First-principles data

LDA run on In3GaSe3S [R3m], neutral sulfur antisite on the selenium site (site 3 of 3), supercell size: 32 atoms finished: theoretical largest gap near E_F = 0.240 eV, theoretical energy of the lowest unoccupied state relative to the highest occupied state = 0.240 eV
HSE03 run on MgSn4ZnO6, sheet finished: theoretical largest gap near E_F = 3.042 eV, theoretical energy of the lowest unoccupied state relative to the highest occupied state = 3.042 eV
HSE06 run on InGa5Sb6 [R3], neutral antimony interstitial, supercell size: 24 atoms finished: theoretical largest gap near E_F = 0.231 eV, theoretical energy of the lowest unoccupied state relative to the highest occupied state = 0.000 eV
HSE06 run on KTcCl3 [Cc] finished: theoretical largest gap near E_F = 3.499 eV, theoretical energy of the lowest unoccupied state relative to the highest occupied state = 3.499 eV
SOGGA11-X run on Zr2TiNi4Sb4 [I-42m] finished: theoretical largest gap near E_F = 1.841 eV, theoretical energy of the lowest unoccupied state relative to the highest occupied state = 1.841 eV
HSE06 run on Ga4NP2As [Pm], neutral Ga-on-P antisite (site 2 of 2), 32-atom cell finished: theoretical largest gap near E_F = 0.438 eV, theoretical energy of the lowest unoccupied state relative to the highest occupied state = 0.438 eV
HSE06 run on BaCu2GeS4 [P3121], As substituting for S (site 1 of 2), 1 in 36 finished: theoretical largest gap near E_F = 1.306 eV, theoretical energy of the lowest unoccupied state relative to the highest occupied state = 0.810 eV, net spin magnetisation per cell = 1 μB, highest spin moment of any atom = 0.288 μB; vs measured: undoped BaCu2GeS4 (P3121): band gap = 2.47 eV (powder)
r2SCANh run on In4Al7GeP12 [P1], distant pair finished: theoretical largest gap near E_F = 1.241 eV, theoretical energy of the lowest unoccupied state relative to the highest occupied state = 0.748 eV
HSE06 run on Mg2Zn5O7 [C2/m], cadmium-on-zinc substitution (site 1 of 3), 1 in every 15 substituted finished: theoretical largest gap near E_F = 3.086 eV, theoretical energy of the lowest unoccupied state relative to the highest occupied state = 3.086 eV
LDA run on HfSnGe2O8 [Cmmm], sulfur-on-oxygen substitution (next to 2 Ge and 1 Hf), 1 in every 32 substituted finished: theoretical largest gap near E_F = 1.229 eV, theoretical energy of the lowest unoccupied state relative to the highest occupied state = 1.229 eV
CAM-B3LYP run on KNa2VO4 [I-42m], Hg substituting for Na, 1 in 8 (remark: doubtful) finished: theoretical largest gap near E_F = 3.947 eV
DD-PBE0 run on InGa2Al4N7 [R3m], C substituting for N (site 5 of 7), 1 in 21 (remark: doubtful) finished: theoretical largest gap near E_F = 1.394 eV, net spin magnetisation per cell = 0.000 μB, highest spin moment of any atom = 0.000 μB